Simulation summary

Q: What does WC give for a Ba2H3I(11-20) slab (P-3m1) (4.4 Å thick film)?
A: The CBM depth below vacuum is 1.47 eV.

Task: estimate the MACE-MPA-0 (machine-learned potential) result for InNi2Pu2 (P4/mbm) (remark: not the ground state).
Answer: average volume per atom 20.2 Å3/atom

Q: What does HSE06 give for a neutral P-on-As antisite (site 1 of 2) in In6P3As2Sb (P1) (36-atom cell)?
A: The calculated largest spacing between adjacent energy levels near the Fermi level is 0.679 eV and the calculated electronic gap between occupied and empty levels is 0.679 eV.

Task: estimate the HSE06 result for V3Se2S2 (Cm) (remark: doubtful: the cells may be in different spin or electronic states, so their differences needn't come from the stated change).
Answer: magnetic moment 0.29 μB/atom

In experiments on UAsS (P4/nmm), the saturation moment per atom is 0.39 μB (4.2 K, spontaneous moment from easy-axis magnetisation).
Task: estimate the HSE06 result for UAsS (I4/mmm).
Answer: magnetic moment 0.89 μB/atom

Q: What does HSE06+D3(BJ) give for the point defect Sb_Te (site 2 of 2) in Pt2SSe2Te (Cm) (16.7% Sb substitution)?
A: The density of states within about 0.4 eV of the Fermi energy is 0.142 states/eV per atom.

Task: estimate the r²SCAN+D3(BJ) result for Pt3Zr2Se10 (P-3m1).
Answer: density of states within about 0.4 eV of the Fermi energy 0.131 states/eV per atom

Task: estimate the r²SCAN result for Ga substituting for Ge (site 1 of 3) in Ge3Si2 (C2/c) (1 in 18).
Answer: unit cell dimension a 5.554 Å, b lattice parameter 27.95 Å, cell parameter along the c axis 3.934 Å, ⟨d⟩ from the doped site to its 4 NNs 2.414 Å and atomic volume change ΔΩ/Ω_0 0.111 %

Experimentally, CuDyAs2 (P4/nmm) has an ordered moment of 10 μB (for Dy, give or take 1, at 2.5 K, by neutron diffraction, on a polycrystal).
Q: What does PBEsol give for CuDyAs2 (P4/nmm)?
A: The largest atomic spin magnetic moment is 4.695 μB.

Q: What does PBEsol give for Ir substituting for Co (site 2 of 4) in TaNb2MoCo8 (P3m1) (1 in 24)?
A: The ΔE_sub is -0.36 eV.

Task: estimate the r²SCAN result for the (0001) surface of Ta3S4 (P63/m) (5.0 Å film).
Answer: γ_surf 1.10 J/m²

Q: What does r²SCAN give for the (100) surface of CaFeNiAs2 (I-4m2) (7.9 Å film) (remark: not the ground state)?
A: The density of states within about 0.2 eV of the Fermi energy is 0.395 states/eV per atom, the spin polarization ratio near the Fermi energy is 38.55 % and the largest atomic spin magnetic moment is 2.798 μB.

Task: estimate the r²SCAN+SOC result for the point defect W_Ti in L12 Al3Ti (Pm-3m) (12.5% W substitution).
Answer: density of states within about 0.4 eV of the Fermi energy 0.543 states/eV per atom

Q: What does HSE06 give for a neutral B interstitial in ZrIrGa2 (Cmcm) (32-atom cell, from the pure elements) (remark: doubtful: it includes the strain energy of another functional's geometry)?
A: The E_f is 1.52 eV.

Q: What does rVV10 give for PdPt2Se6 (P-31m)?
A: The calculated band gap is 0.00 eV.

Task: estimate the HSE06 result for the point defect V_S^{×} (site 1 of 4) in a sheet of PtHf3S8 (36-atom supercell).
Answer: calculated largest spacing between adjacent energy levels near the Fermi level 0.831 eV and calculated electronic gap between occupied and empty levels 0.831 eV

Q: What does HSE12s give for ZnCa3Sr (Cm)?
A: The calculated band gap is 0.00 eV.

Q: What does r²SCAN give for a VTi2ZrN4(11-20) slab (R-3m) (7.5 Å thick film)?
A: The work function is 2.96 eV.

Q: What does HSE06 give for the (110) surface of V2MoPd (P4/mmm) (6.5 Å film)?
A: The work function is 4.48 eV.

Task: estimate the PBEsol result for Pd2PtAl (C2/m).
Answer: density of states within about 0.4 eV of the Fermi energy 0.717 states/eV per atom, Hill-averaged shear modulus G_H 74.34 GPa, Young's modulus (Voigt–Reuss–Hill average) 199.6 GPa, isotropic Poisson ratio (VRH) 0.343, polycrystalline longitudinal sound velocity 4.968 km s⁻¹ and transverse wave speed c_T in a polycrystalline solid 2.430 km s⁻¹

Task: estimate the PBEsol result for the point defect V_Pd^{×} in SnPd6Ca2 (P-3) (27-atom supercell).
Answer: density of states within about 0.4 eV of the Fermi energy 0.420 states/eV per atom

Q: What does PET-OMat-S (machine-learned potential) give for Ga4AlInPAs5 (Cm)?
A: The average volume per atom is 24.2 Å3/atom.

Q: What does PBEsol give for La2Ca4As3O2 (I4/mmm) (remark: without LO-TO splitting)?
A: The highest-frequency Γ mode without LO–TO splitting is 414 cm^-1.

Q: What does HISS give for Pb3O4 (Pbam)?
A: The calculated smallest valence-to-conduction band gap at the same k-point is 3.100 eV.